Simulation summary

Compound, Symmetry, Case, Theory, Remark, Volume per atom [Å3/atom], lab value
ZrSi2N4, I-42d, -, DFT (PBE), -, 11, -
tetragonal calcium magnesium tantalum nitride CaMgTa₂N₄, #119, -0.75% biaxial strain in the (001) plane, DFT (PBE), -, 11, -
ReO3-type WO₃, -, -, AM05, -, 14, WO3 (P21/c): volume 13.22 Å³/atom (diffraction)
Y6GaAlN8, C2/m, -, DFT (PBEsol), -, 13, -
monoclinic Ge₇Se₆Te, #12, at 3 GPa, DFT-LDA, -, 21, -
tetragonal potassium lithium telluride KLiTe, #129, -, SevenNet-l3i5 (machine-learned potential), -, 30, volume 30.12 Å³/atom (diffraction)
monoclinic Ir₃PdGeSi₃, #6, -, DFT (PBE), -, 15, -
trigonal ZrPCl, #156, +1.6% biaxial strain in the (0001) plane, DFT-LDA, -, 23, -
tetragonal Pb₂Cs₂Cl₃Br₃, #115, -, PET-OMAD-S (machine-learned potential), -, 38, -
C15 Mo₂Hf, -, -, r2SCAN meta-GGA, -, 18, volume 17.97 Å³/atom (diffraction)
monoclinic ordered SnS₀.₅Te₀.₅, #6, -, DFT (PBEsol), -, 29, -
beta-NaFeO2-type ZnGeN₂, -, -, DFT (PBEsol), -, 11, volume 11.40 Å³/atom (diffraction)
TiNb3Ru4, Cmmm, -2% uniaxial strain along [100], SevenNet-l3i5 (machine-learned potential), -, 16, -
cubic LiNaSiH₆, #216, +1% uniaxial strain along [111], DFT (PBE), -, 10, -
hexagonal intermetallic AuNi₃In₂, #187, -, MACE-MPA-0 (machine-learned potential), -, 16, -
cubic intermetallic MnAl, #221, -, PET-OMat-S (machine-learned potential), not the ground state, 13, -
elpasolite InNaCs₂Cl₆, -, +1.6% biaxial strain in the (001) plane, optB88-vdW, -, 30, -
alpha-Zn₃P₂, #137, +0.8% uniaxial strain along [100], DFT (PBE), -, 19, unstrained Zn3P2 (P42/nmc): volume 18.59 Å³/atom (diffraction)
hexagonal tungsten phosphide WP, #187, -, rVV10, -, 15, WP (Pnma): volume 14.39 Å³/atom (diffraction)
monoclinic ruthenium nickel silicide RuNiSi₂, #4, -, DFT (PBE), -, 12, -
tetragonal rubidium copper oxide RbCuO, #139, -, DFT (PBEsol), -, 21, volume 22.04 Å³/atom (diffraction)
orthorhombic SnSi₂O₆, #21, -, DFT (PBEsol), -, 16, -
SiO2, P6222, -1% biaxial strain in the (0001) plane, PET-MAD-S 1.6 (machine-learned potential), -, 14, unstrained SiO2 (P6222): volume 13.23 Å³/atom (diffraction)
trigonal ZrPI, #156, -, DFT-LDA, -, 25, -
TaAlN, P4/nmm, -, DFT (PBEsol), -, 13, -
Ru₂Y₂O₇ pyrochlore, -, -, DFT-LDA, -, 11, -
B2 ZrRu, Pm-3m, at 10 GPa, RPBE, -, 17, ZrRu (Pm-3m) at ambient pressure: volume 17.21 Å³/atom (diffraction)
rhombohedral ordered CdS₀.₈Se₀.₂, #160, -1.6% biaxial strain in the (10-10) plane, Stillinger-Weber (force field), -, 25, -
tetragonal intermetallic CuIn, #123, -, DFT (PBE), -, 18, -
hexagonal lithium barium arsenide LiBaAs, #187, +1.2% biaxial strain in the (0001) plane, SevenNet-l3i5 (machine-learned potential), -, 28, -
tetragonal cadmium palladium oxide CdPdO₂, #123, -, DFT (PBE), -, 13, -
monoclinic ZrSi₇C₈, #6, -, r2SCAN meta-GGA, -, 11, -